Calculated properties

Within r2SCAN meta-GGA, hexagonal barium vanadium trisulfide (P63/mmc) is found to have a V/N of 22.4 Å3/atom. Experimentally, it has a volume of 22.06 Å³/atom (diffraction).
Within GGA-PBE, Zn2Hg2SeTe3 (Pm) (biaxially strained by +2% in the (001) plane) is found to have a V/N of 32.2 Å3/atom.
PbIr (P6/mmm) was studied in r2SCAN meta-GGA, where its V/N equals 21.5 Å3/atom. In experiments on PbIr (P63/mmc), the volume is 19.21 Å³/atom (diffraction).
Within PET-OMAD-S (machine-learned potential), sodium orthothiostannate (P-421c) is found to have a V/N of 23.5 Å3/atom.
CoPd (Pm-3m) was studied in PW91, where its V/N equals 13.5 Å3/atom.
Within vdW-DF, CdIr4 (R-3m) (biaxially strained by -1.5% in the (0001) plane) is found to have a V/N of 15.6 Å3/atom.
GeBi2SeTe3 (Imm2) was studied in GGA-PBEsol, where its V/N equals 31.7 Å3/atom.
Cu2ZnPbO4 (P-3m1) was studied in GGA-PBE (remark: doubtful), where its V/N equals 15.0 Å3/atom.
KScZr2O6 (P4/mmm) was studied in GGA-PBEsol, where its V/N equals 13.4 Å3/atom.
V2ZrSn3C5 (P63/mmc) was studied in GGA-PBE, where its V/N equals 16.5 Å3/atom.
Within PBE+D3(BJ), AgO4I (I-42m) (biaxially strained by -1% in the (001) plane) is found to have a V/N of 16.1 Å3/atom. When unstrained AgO4I (I41/a) is measured, the volume is 14.51 Å³/atom (diffraction).
Within PET-OMat-S (machine-learned potential), SrNiSnH (P4/nmm) (-1.2% biaxial strain in the (100) plane) is found to have a V/N of 19.6 Å3/atom.